Simulation summary

CaMgHf2P4 in P4/mmm, #123 by DFT (PBE) => elastic modulus C33 237.6 GPa, elastic modulus C44 47.50 GPa, νH 0.244, polycrystalline longitudinal sound velocity 5.521 km/s, speed of sound (shear waves, polycrystal) 3.211 km/s, Debye temperature ΘD from the average sound velocity 394.8 K
ScPO4 in I-4 by DFT-LDA => elastic modulus C33 111.5 GPa, elastic modulus C44 22.28 GPa, νH 0.421, polycrystalline longitudinal sound velocity 8.078 km/s, speed of sound (shear waves, polycrystal) 2.978 km/s, Debye temperature ΘD from the average sound velocity 363.8 K
H2CdO2 in P-3m1 by vdW-DF-C09 => elastic modulus C33 71.86 GPa, elastic modulus C44 24.55 GPa, νH 0.305
LaLuO3 in P3m1 by DFT (PBEsol) => elastic modulus C33 158.7 GPa, elastic modulus C44 73.48 GPa
Hf2P2S in P-3m1, #164 by DFT (PBEsol) => elastic modulus C33 174.5 GPa, elastic modulus C44 49.82 GPa, νH 0.285, polycrystalline longitudinal sound velocity 3.832 km/s, speed of sound (shear waves, polycrystal) 2.099 km/s, Debye temperature ΘD from the average sound velocity 263.9 K
BaCaHf2O6 in P4/mmm, #123 by DFT (PBE) => elastic modulus C33 330.2 GPa, elastic modulus C44 68.90 GPa, νH 0.263, polycrystalline longitudinal sound velocity 6.222 km/s, speed of sound (shear waves, polycrystal) 3.531 km/s, Debye temperature ΘD from the average sound velocity 481.5 K
wurtzite gallium(III) nitride in P63mc, #186 by DFT (PBE) => elastic modulus C33 354.1 GPa, elastic modulus C44 89.30 GPa, νH 0.246, Vickers hardness (empirical model) 15.77 GPa, polycrystalline longitudinal sound velocity 7.243 km/s, speed of sound (shear waves, polycrystal) 4.204 km/s [observed: C33 390 GPa (wurtzite, 298 K), C44 105 GPa (wurtzite), Poisson's ratio 0.183 (298 K), microindentation hardness 10.2 GPa (wurtzite), longitudinal speed of sound 7.8 km/s (from the single-crystal elastic constants), transverse speed of sound 4.444 km/s (single crystal, average of measured single-crystal elastic constants)]
InGa5As6 in P3m1 by r2SCAN meta-GGA => elastic modulus C33 157.6 GPa, elastic modulus C44 34.55 GPa, νH 0.243, Vickers hardness (empirical model) 6.422 GPa, polycrystalline longitudinal sound velocity 4.847 km/s, speed of sound (shear waves, polycrystal) 2.823 km/s
Sc5InN6 in P-3m1, #164 by DFT (PBEsol) => elastic modulus C33 412.9 GPa, elastic modulus C44 126.7 GPa, νH 0.219, polycrystalline longitudinal sound velocity 8.803 km/s, speed of sound (shear waves, polycrystal) 5.278 km/s, Debye temperature ΘD from the average sound velocity 772.9 K
HgBrI in P-4m2 by PBE+D3(BJ) => elastic modulus C33 15.11 GPa, elastic modulus C44 5.41 GPa
ZnPtF6 in R-3, #148 by DFT (PBE) => elastic modulus C33 77.96 GPa, elastic modulus C44 36.23 GPa
beta-gallium(II) selenide by DFT-LDA => elastic modulus C33 37.77 GPa, elastic modulus C44 9.78 GPa, νH 0.253
wurtzite gallium(III) phosphide in P63mc, #186 by BLYP+D3 => elastic modulus C33 181.4 GPa, elastic modulus C44 42.54 GPa
ordered Ga0.75Al0.25Sb in P-4m2, #115 by r2SCAN meta-GGA => elastic modulus C33 86.32 GPa, elastic modulus C44 42.79 GPa, νH 0.239, Vickers hardness (empirical model) 5.162 GPa, polycrystalline longitudinal sound velocity 4.390 km/s, speed of sound (shear waves, polycrystal) 2.570 km/s
Pb2ZrTiO6 (PZT 50/50) in P4mm, #99 by DFT (PBEsol) => elastic modulus C33 111.6 GPa, elastic modulus C44 29.97 GPa, νH 0.323, polycrystalline longitudinal sound velocity 4.674 km/s, speed of sound (shear waves, polycrystal) 2.389 km/s, Debye temperature ΘD from the average sound velocity 334.4 K
BaCaSn2O6 in P4/mmm, #123 by DFT (PBEsol) => elastic modulus C33 302.5 GPa, elastic modulus C44 72.74 GPa, νH 0.264, polycrystalline longitudinal sound velocity 6.590 km/s, speed of sound (shear waves, polycrystal) 3.731 km/s, Debye temperature ΘD from the average sound velocity 519.1 K
Cd2ZnS3 in P3m1, #156 by DFT-LDA => elastic modulus C33 122.8 GPa, elastic modulus C44 18.82 GPa, νH 0.356, polycrystalline longitudinal sound velocity 4.537 km/s, speed of sound (shear waves, polycrystal) 2.144 km/s, Debye temperature ΘD from the average sound velocity 254.8 K
SnTiSe4 in P-3m1 by DFT-LDA => elastic modulus C33 64.75 GPa, elastic modulus C44 14.48 GPa, νH 0.287
RuO2 in P42/mnm by DFT (PBE) => elastic modulus C33 526.0 GPa, elastic modulus C44 112.5 GPa, νH 0.330
wurtzite aluminum antimonide by r2SCAN meta-GGA => elastic modulus C33 119.4 GPa, elastic modulus C44 25.56 GPa, νH 0.260, Vickers hardness (empirical model) 4.793 GPa, polycrystalline longitudinal sound velocity 4.842 km/s, speed of sound (shear waves, polycrystal) 2.756 km/s [observed: AlSb (F-43m): Poisson's ratio 0.26 (polycrystal, 298 K), Knoop hardness 4 GPa, longitudinal speed of sound 4.91 km/s, transverse speed of sound 2.84 km/s]
S (sulphur) in P3121, #152 by DFT (PBE) => elastic modulus C33 92.66 GPa, elastic modulus C44 0.80 GPa, νH 0.251 [observed: S (amorphous, glassy): Poisson's ratio 0.379 (273 K)]
ordered Mg0.5Cd0.5O in P3m1, #156 by AM05 => elastic modulus C33 169.6 GPa, elastic modulus C44 27.13 GPa, νH 0.373, polycrystalline longitudinal sound velocity 5.428 km/s, speed of sound (shear waves, polycrystal) 2.445 km/s, Debye temperature ΘD from the average sound velocity 338.0 K
Mg2PCl in P3m1 by DFT (PBE) => elastic modulus C33 98.13 GPa, elastic modulus C44 6.68 GPa, νH 0.363, polycrystalline longitudinal sound velocity 5.614 km/s, speed of sound (shear waves, polycrystal) 2.603 km/s, Debye temperature ΘD from the average sound velocity 311.4 K
TaWS4 in P-6m2, #187 by PBE+D3(BJ) => elastic modulus C33 70.72 GPa, elastic modulus C44 14.62 GPa, νH 0.242